Calculated properties

crystal & space group & case & method & remark & result & experimental value \\
\hline
Si2CGe & Pmc21 & - & PBEsol+SOC & - & N(E) within ~0.2 eV of E$_{F}$ 0.084 states/eV per atom & - \\
Fe2CoAl2Ga2 & Fmmm & -4.5% biaxial strain in the (001) plane & DFT-r2SCAN & - & volume 12.0 Å3/atom & - \\
C$_{22}$H$_{17}$N & C2, no. 5 & pressurized to 2 GPa & HSE06+D3 & - & first-shell H bond distance (max.) 1.082 Å; (V − V$_{0}$)/V$_{0}$ -10.70 % & - \\
Ga$_{7}$P$_{3}$AsSb$_{3}$ & Imm2, no. 44 & - & DFT-r2SCAN & doubtful: it includes the strain energy of another functional's geometry & E$_{form}$ 0.06 eV atom⁻¹ & - \\
Ti$_{7}$AlN$_{2}$ & Fm$\bar{3}$m, no. 225 & - & DFT-PBEsol & - & volume 13.9 Å3/atom & - \\
RuAl$_{4}$Ni$_{5}$ & P3m1, no. 156 & - & DFT-r2SCAN & doubtful & volume 12.6 Å3/atom & - \\
As$_{2}$Se$_{5}$ & C2/m, no. 12 & - & BEEF-vdW & doubtful: it includes the strain energy of another functional's geometry & E$_{form}$ -0.01 eV atom⁻¹ & - \\
SrNiCu4 & P-6m2 & - & PET-OMat-S (machine-learned potential) & - & incompressibility 89 GPa & - \\
TiHfIn & P4/nmm, no. 129 & - & MACE-MPA-0 (machine-learned potential) & - & lowest zone-center optical phonon frequency (negative if imaginary) 70.55 cm⁻¹ & - \\
FePt$_{2}$Ga & P4/mmm, no. 123 & - & DFT (LDA) & - & c$_{12}$ 208.6 GPa; c$_{13}$ 189.9 GPa; c$_{33}$ 326.6 GPa; c$_{44}$ 79.00 GPa; largest atomic spin magnetic moment 2.733 μ_B; m$_{L}$ (most magnetic element) 0.117 μ_B & - \\
Ca2Ta2O7 & Fd-3m & +1% biaxial strain in the (001) plane & DFT-PBEsol & - & volume 13.0 Å3/atom & unstrained Ca2Ta2O7 (Fd-3m): volume = 12.67 Å³/atom (diffraction) \\
Sr$_{2}$MgS$_{3}$ & P$\bar{3}$m1, no. 164 & - & DFT-r2SCAN & - & Debye temperature from elastic constants 359.0 K & - \\
ordered AlP$_{0.5}$Sb$_{0.5}$ & I$\bar{4}$2d, no. 122 & uniaxial [100] strain of -1.6% & M06-2X & - & calculated band gap 3.72 eV & - \\
TaNb$_{5}$Mo$_{6}$ & Immm, no. 71 & (100) in-plane biaxial strain of -3% & DFT-PBEsol & - & volume 15.8 Å3/atom & - \\
AlRh & C2/m, no. 12 & - & DFT-r2SCAN & - & volume 14.9 Å3/atom & - \\
CsCl-type BaS & - & pressurized to 1.5 GPa & DD-r²SCANH & - & calculated lowest direct band-gap energy E$_{dir}$ 2.823 eV & BaS (NaCl structure, Fm-3m) at ambient pressure: smallest direct gap = 3.94 eV (2 K, at X) \\
Na$_{4}$ZnBi$_{2}$ & R$\bar{3}$m, no. 166 & - & DFT-PBEsol & - & volume 33.4 Å3/atom & - \\
LaLuO$_{3}$ & P2/c, no. 13 & - & DFT-PBEsol & doubtful & directionally averaged hole effective mass (harmonic mean) 2.079 m_0 & - \\
LaIr$_{2}$In$_{2}$ & I4/mmm, no. 139 & - & DFT-PBEsol & - & E$_{form}$ -0.23 eV atom⁻¹ & - \\
LuCuO2 & R-3m & -1.6% uniaxial strain along [1-100] & MACE-MPA-0 (machine-learned potential) & - & energy difference ΔE with respect to the unstrained lattice 1.823 meV atom⁻¹; σ (uniaxial, tension positive) -2.456 GPa & - \\
Hf2Pt3Ru3 & Pmmm & - & rev-vdW-DF2 & - & N(E) within ~0.2 eV of E$_{F}$ 0.921 states/eV per atom & - \\
MgNi$_{2}$Al & P4/mmm, no. 123 & - & TM & doubtful: it includes the strain energy of another functional's geometry & E$_{form}$ -0.39 eV atom⁻¹ & - \\
Hf & Pm$\bar{3}$n, no. 223 & - & OFR2 & - & volume 21.8 Å3/atom & Hf (P63/mmc): volume = 22.38 Å³/atom (diffraction) \\
Sc$_{2}$FeGa$_{4}$Sn$_{2}$ & I4/mmm, no. 139 & - & PBEsol+DMFT & - & highest long-lived on-site d-electron moment in the paramagnetic (PM) phase 0.188 μ_B; maximum instantaneous local moment of a d shell 1.725 μ_B; mass enhancement m*/m 1.161 & - \\
Co$_{3}$Ni$_{2}$AgIn$_{2}$ & R3m, no. 160 & - & DFT-r2SCAN & - & net magnetization 0.78 μ_B/atom & - \\
SrZn$_{4}$Sn & F$\bar{4}$3m, no. 216 & - & DFT-PBEsol & - & E$_{form}$ -0.10 eV atom⁻¹ & - \\
InGaAlS3 & Cm & - & r²SCAN+D3(BJ) & - & E$_{form}$ -0.84 eV atom⁻¹ & - \\
Fe2Co2Ni5 & C2/m & - & MACE-MPA-0 (machine-learned potential) & without LO-TO splitting & ω$_{max}$(Γ) 244 cm⁻¹ & - \\
Rb$_{4}$KNaBi$_{2}$ & P$\bar{6}$m2, no. 187 & - & optB86b-vdW & - & volume 45.3 Å3/atom & - \\
Y$_{2}$Ru$_{2}$Ga$_{3}$ & C2/m, no. 12 & - & GAM & - & E$_{form}$ -0.48 eV atom⁻¹ & - \\
Ti$_{2}$CrPt$_{9}$ & P4/mmm, no. 123 & - & MACE-MPA-0 (machine-learned potential) & - & volume 15.3 Å3/atom & - \\
Nb$_{7}$Ru & Im$\bar{3}$m, no. 229 & uniaxial [001] strain of +4.5% & AM05 & - & calculated band gap 0.00 eV & - \\